According to WC, wurtzite AsB (P63mc, #186) (-1% (0001) biaxial strain) has an atomic volume of 13 Å³ per atom. In the lab, unstrained AsB (F-43m) shows a volume of 13.63 Å³/atom (diffraction).

At the GGA-PBE level, the potassium lithium selenide KLiSe (P4/nmm, #129) (+1.6% strain applied along the [100] axis) shows an atomic volume of 25 Å³ per atom. In experiments on unstrained KLiSe (P4/nmm), the volume is 24.62 Å³/atom (diffraction).

According to LDA, HfTiO4 (Pmmm) has a hole effective mass (harmonic mean over directions) of 2.099 mₑ.

According to GGA-PBE, A15 GeMo3 has an atomic volume of 15 Å³ per atom.

According to WC, Ge5Si (I-4m2, #119) (at a pressure of 3 GPa) has a computed band gap Eg of 0.4 eV.

According to PBE+D3, ordered AlP0.5Sb0.5 (P-4m2, #115) has a computed minimum direct band gap of 0.641 eV.

At the GGA-PBE level, HfTi3O8 (C2/m) (+2.4% biaxial strain in the (001) plane) shows a maximum first-shell bond length around titanium of 2.046 Å and a relative change in the (001) interplanar spacing of -2.845 %.

At the r²SCAN level, CeZn5 (P6/mmm) shows a net magnetization of 0.2 μB/atom.

At the PET-OMat-S (machine-learned potential) level, Li2ClBr (R-3m) (+0.75% shear strain between [1-100] and [0001]) shows an E_strain of 0.052 meV atom⁻¹ and a shear stress σs of 0.117 GPa.

According to LDA, In3STe2 (I4/mmm, #139) (at a pressure of 3 GPa) has a computed band gap Eg of 0.0 eV.

At the MACE-MPA-0 (machine-learned potential) level, TiWO5 (Pmn21) (+0.5% biaxial strain in the (001) plane) shows an atomic volume of 14 Å³ per atom.

According to GGA-PBEsol, an isolated sheet of lead oxide PbO (constrained to the SnO lattice) has a computed band gap Eg of 3.1 eV.

According to PBE+D3(BJ), ordered Nb0.5Ta0.5S2 (R3m, #160) (at a pressure of 1.5 GPa) has an atomic volume of 18 Å³ per atom.

At the r²SCAN level, layered perovskite O4Sr2V (+1.5% (110) biaxial strain) shows a net magnetization of 0.1 μB/atom.

At the GGA-PBEsol level, the Mn-Al compound MnAl (Pm-3m, #221) ([110]–[001] shear strain: +3%) shows an average nearest-neighbour interatomic distance of 2.489 Å, a minimum first-shell coordination distance d_min of Mn of 2.489 Å and a maximum first-shell bond length around manganese of 2.560 Å.

At the GGA-PBE level, an isolated sheet of BiSbSeTe2 (remark: doubtful) shows a CBM depth below vacuum of 4.9 eV.